First-principles data

Q: What does r2SCANh give for Hf2Pt2S3Se5 (P3m1, trigonal) (+2% axial strain in the [1-100] direction)?
A: The calculated direct gap Eg,dir is 1.713 eV.

Q: What does GW (G0W0 from r2SCAN) give for HgGaCl4 (P-1, triclinic) (at 4 gigapascals)?
A: The calculated direct gap Eg,dir is 4.879 eV.

Q: What does mTASK give for C4H8N10O8 (P-1, triclinic) ((010) biaxial strain, ε = +1.6%)?
A: The calculated direct gap Eg,dir is 3.381 eV.

Task: estimate the GFN1-xTB (tight binding) result for B7N5P2 (R3m).
Answer: calculated direct gap Eg,dir 1.671 eV

Task: estimate the PBEsol result for MgZn5Se6 (P3m1).
Answer: calculated direct gap Eg,dir 1.327 eV

Task: estimate the DD-RSH-CAM result for C4H6Cl10Ge4 (P-1).
Answer: calculated direct gap Eg,dir 7.376 eV

Q: What does GW (G0W0 from r2SCAN) give for Ag2ZnIn2S5 (Cm, monoclinic)?
A: The calculated direct gap Eg,dir is 1.176 eV.

Q: What does HSE06 give for Na2GeBr3Cl2I (Cm, monoclinic)?
A: The calculated direct gap Eg,dir is 1.951 eV.

Task: estimate the HSE06 result for AgNa4Cl5 (Immm) (on the lattice of KNa4Cl5).
Answer: calculated direct gap Eg,dir 4.432 eV, VRH shear modulus G 8.28 GPa, Young's modulus (Voigt–Reuss–Hill average) 21.42 GPa, VRH Poisson's ratio 0.294, polycrystalline P-wave velocity 3.334 km/s and transverse acoustic velocity vT in polycrystalline form 1.802 km/s

Task: estimate the PBEsol0 result for Sr2SnO4 (P42/ncm).
Answer: calculated direct gap Eg,dir 5.250 eV and median photon energy of the optical transitions 11.36 eV
In experiments on Sr2SnO4 (Cmce), the optical gap is 4.6 eV (roughly, at an unstated temperature, by optical absorption).

Task: estimate the HSE06 result for ZnCdSeTe (P3m1).
Answer: calculated direct gap Eg,dir 1.709 eV

Q: What does HSE06 give for K2NiF4-type Ca2GeO4 (I4/mmm) (+1.5% biaxial strain in the (100) plane, other dimensions held)?
A: The calculated direct gap Eg,dir is 5.286 eV, the median photon energy of the optical transitions is 11.35 eV, the ΔE vs. the undeformed cell is 5.540 meV per atom and the ⟨σ∥⟩ (tension positive) is 5.300 GPa.

Task: estimate the HSE06 result for Mg2Zn3Te2O3 (P1, triclinic).
Answer: calculated direct gap Eg,dir 1.709 eV and hole eff. mass (directional harmonic avg.) 1.137 m_0

Q: What does HSE06 give for Sb2S3 (R-3c, rhombohedral) (at 0.5 gigapascals)?
A: The calculated direct gap Eg,dir is 1.771 eV and the median photon energy of the optical transitions is 4.646 eV.
Experimentally, Sb2S3 (Pnma) at ambient pressure has a smallest direct gap of 1.72 eV (single crystal, direct, optical absorption).

Q: What does HSE06+D3 give for Sc2In2SeS5 (Cm, monoclinic)?
A: The calculated direct gap Eg,dir is 1.990 eV.

Q: What does r2SCAN+D3(BJ) give for C28H16N2 (C2/c, monoclinic) (under +2.4% shear between [010] and [001])?
A: The calculated direct gap Eg,dir is 1.673 eV.